Calculated properties

crystal & symmetry & case & method & remark & result & experiment \\
\hline
triclinic Hg4As5P3 & P1, No. 1 & - & DFT-HSE06 & - & transverse acoustic velocity vT in polycrystalline form 2.055 km/s; ΘD (elastic) 230.4 K & - \\
rhombohedral Sr-Ir-Zn compound SrIrZn2 & R3m, No. 160 & ε_biax = -1.5% in the (0001) plane & DFT-PBEsol & - & lowest q = 0 optical phonon frequency ν_opt (minus sign if imaginary) 70.25 cm^-1 & - \\
tetragonal GaAl4P5 (gallium aluminum phosphide) & I-4, No. 82 & - & GFN1-xTB (tight binding) & without LO-TO splitting & highest optical phonon frequency at Γ 385 cm^-1 & - \\
rhombohedral MgCd2Zn2S5 (magnesium cadmium zinc sulfide) & R3m, No. 160 & - & DFT-HSE06 & - & computed Eg (direct) 2.724 eV & - \\
trigonal GeSi3 & P3m1, No. 156 & at 8 GPa & GFN1-xTB (tight binding) & - & volume per atom 21 A^3/atom & - \\
Y2ScAlN4 & R3m & - & DFT-r2SCAN & - & theoretical density 5.187 g/cm3; mean distance to the closest neighbouring atom 2.282 Å; lattice parameter along the a axis 3.267 Å; cell length c 31.76 Å; mean bond length between the Al site and its 6 nearest neighbours 2.190 Å & - \\
tetragonal Hf-Ru compound Hf2Ru & P4/mmm, No. 123 & same cell size and shape as Ta2Ru & DFT-HSE06 & - & lowest q = 0 optical phonon frequency ν_opt (minus sign if imaginary) 76.41 cm^-1 & - \\
Nb4CN & I-4m2 & - & DFT-PBEsol & doubtful & resistivity ρ at 300 K 97 μΩ·cm & - \\
RbCdGaBr6 & P312 & - & PET-OMAD-S (machine-learned potential) & without LO-TO splitting & highest optical phonon frequency at Γ 199 cm^-1 & - \\
monoclinic CaBa2B2Se6 & C2/m, No. 12 & - & DFT-PBEsol & doubtful & mh* (harmonic average over directions) 0.538 m_0 & - \\
trigonal GaNaAsH & P3m1, No. 156 & - & PET-OMAD-S (machine-learned potential) & - & B0 34 GPa & - \\
tetragonal Co-Ir-Ag compound CoIrAg & I4mm, No. 107 & - & DFT-r2SCAN & - & lowest q = 0 optical phonon frequency ν_opt (minus sign if imaginary) 98.78 cm^-1 & - \\
tetragonal Ta-Ru-Al-Zn compound Ta2Ru6AlZn3 & I4mm, No. 107 & - & MACE-MPA-0 (machine-learned potential) & - & E_form -0.3 eV per atom & - \\
cubic Mn-Co-Ni-Cd compound MnCoNiCd & F-43m, No. 216 & - & LDA+SOC & - & density of states within about 0.2 eV of the Fermi energy 0.856 states/eV per atom; maximum local spin moment 3.085 μ_B; highest atom-resolved orbital moment mL in absolute value 0.031 μ_B & - \\
CsKPdGe2 & P-6m2 & - & DFT-HSE06 & - & volume per atom 44 A^3/atom & - \\
monoclinic SnGaTlHgBr4 & Cm, No. 8 & - & DFT-HSE06 & without LO-TO splitting & highest optical phonon frequency at Γ 129 cm^-1 & - \\
orthorhombic K2NaBr3 (potassium sodium bromide) & Immm, No. 71 & - & DFT-r2SCAN & - & conduction-band effective mass 0.37 m_0 & - \\
tetragonal LaCuZnGe2 (lanthanum copper zinc germanide) & I-4m2, No. 119 & - & HISS+SOC & - & density of states within about 0.2 eV of the Fermi energy 0.248 states/eV per atom & - \\
rhombohedral In4Ca2S7O & R3m, No. 160 & - & DFT-PBEsol & - & arithmetic mean of the Voigt and Reuss shear moduli 10.74 GPa; Young's modulus (Voigt–Reuss–Hill average) 30.57 GPa; highest Γ-point phonon frequency of the simulation cell 398.5 cm^-1; ΔE_mix vs. Fd-3m CaIn2O4 and Fd-3m CaIn2S4 40.72 meV per atom; Poisson's ratio (Voigt–Reuss–Hill average) 0.422; polycrystalline longitudinal sound velocity 4.428 km/s & - \\
rhombohedral NaScSSe & R3m, No. 160 & same cell size and shape as ScAgSSe & DFT-HSE06 & - & computed Eg 2.7 eV & - \\
rhombohedral Sc2InAlN4 (scandium indium aluminum nitride) & R-3m, No. 166 & - & DFT-PBEsol & without LO-TO splitting & highest optical phonon frequency at Γ 672 cm^-1 & - \\
β-gallium oxide & C2/m, No. 12 & - & HSEsol & - & computed Eg 4.0 eV & band gap = 4.6 eV (beta, monoclinic, powder, 300 K, diffuse reflectance) \\
rhombohedral CdSiCl6 & R-3, No. 148 & - & DFT-r2SCAN & - & theoretical density 3.283 g/cm3; mean distance to the closest neighbouring atom 2.281 Å; lattice parameter along the a axis 6.102 Å; cell length c 16.62 Å; avg. 1NN shell distance (Cl site) 2.226 Å & - \\
tetragonal GeSi4 & I-4m2, No. 119 & - & GW (G₀W₀@r²SCAN) & - & computed Eg 1.1 eV & Si0.8Ge0.2 (alloy, amorphous): optical gap = 1.62 eV (film, hydrogenated (a-Si1-xGex:H), glow discharge) \\
CaTaIr2Al & I-4m2 & - & PET-OMat-S (machine-learned potential) & - & C44 37.51 GPa; Poisson's ratio (Voigt–Reuss–Hill average) 0.362; polycrystalline longitudinal sound velocity 4.209 km/s; transverse acoustic velocity vT in polycrystalline form 1.958 km/s; ΘD (elastic) 243.8 K & - \\
rhombohedral Mg4ZnO5 (magnesium zinc oxide) & R-3m, No. 166 & ε_biax = -0.8% in the (0001) plane & r²SCANh & - & computed Eg (direct) 5.229 eV & - \\
tetragonal Nb-Mo compound Nb4Mo & I4/m, No. 87 & ε_biax = +1% in the (001) plane & HSEsol & - & volume per atom 17 A^3/atom & - \\
orthorhombic Al6P5As & C222, No. 21 & at 2 GPa & DFT-r2SCAN & - & d_max from P to its first coordination shell 2.361 Å; volume change -2.138 % & - \\
trigonal Mg3Zn5O8 (magnesium zinc oxide) & P3m1, No. 156 & - & DFT-r2SCAN & - & computed Eg 1.8 eV & - \\
NaGaSe2 & P-3m1 & - & BEEF-vdW & - & B0 43 GPa & - \\
CdPo & F-43m & - & r²SCANh & - & computed Eg (direct) 0.391 eV & - \\
Sn3Ge3Pb2 & R3m & - & DFT-PBEsol & - & lattice parameter along the a axis 4.471 Å; cell length c 43.98 Å; theoretical density 6.467 g/cm3; mean distance to the closest neighbouring atom 2.649 Å; average nearest-neighbor distance around Ge (CN = 4) 2.678 Å & - \\